Rb2CoBr4 (Pnma): calculated and measured properties

### Volume
| source | value | notes |
|---|---|---|
| r²SCAN+U+rVV10 | 34.06 Å³/atom | calculated |
| experiment | 35.46 Å³/atom | 293 K, diffraction |
| experiment | 35.06 Å³/atom | 200 K, diffraction |